Computed values

When NaEuHf2O6 in Cmmm is calculated with the Hubbard-I limit (on PBEsol, with multiplets scaled to measurement), the CT energy (filled bands → 4f) is 1.81 eV and the rare-earth valence (Hubbard-I) is 3.
When Sr2EuTaO6 in #148 is calculated with the Hubbard-I limit (on PBEsol, with multiplets scaled to measurement), the CT energy (filled bands → 4f) is 3.37 eV and the rare-earth valence (Hubbard-I) is 3.
When EuHO in #129 is calculated with the Hubbard-I limit (on PBEsol, with multiplets scaled to measurement), the CT energy (filled bands → 4f) is 3.0 eV and the rare-earth valence (Hubbard-I) is 3.
When fergusonite-type EuTaO4 is calculated with the Hubbard-I limit (on PBEsol, with multiplets scaled to measurement), the CT energy (filled bands → 4f) is 3.5 eV and the rare-earth valence (Hubbard-I) is 3.
When Eu2Si2O7 in #12 is calculated with the Hubbard-I limit (on PBEsol, with multiplets scaled to measurement), the CT energy (filled bands → 4f) is 3.44 eV and the rare-earth valence (Hubbard-I) is 3.
We ran the Hubbard-I limit (on PBEsol, with multiplets scaled to measurement) on BaEu2PdO5 in #127 and found that its CT energy (filled bands → 4f) is 2.4 eV and its rare-earth valence (Hubbard-I) is 3.
When EuTiTaO6 in #149 is calculated with the Hubbard-I limit (on PBEsol, with multiplets scaled to measurement), the CT energy (filled bands → 4f) is 3.2 eV and the rare-earth valence (Hubbard-I) is 3.
When Sr2EuSbO6 in #148 is calculated with the Hubbard-I limit (on PBEsol, with multiplets scaled to measurement), the CT energy (filled bands → 4f) is 3.3 eV and the rare-earth valence (Hubbard-I) is 3.
We ran the Hubbard-I limit (on PBEsol, with multiplets scaled to measurement) on EuPO4 in I41/amd and found that its CT energy (filled bands → 4f) is 3.36 eV and its rare-earth valence (Hubbard-I) is 3.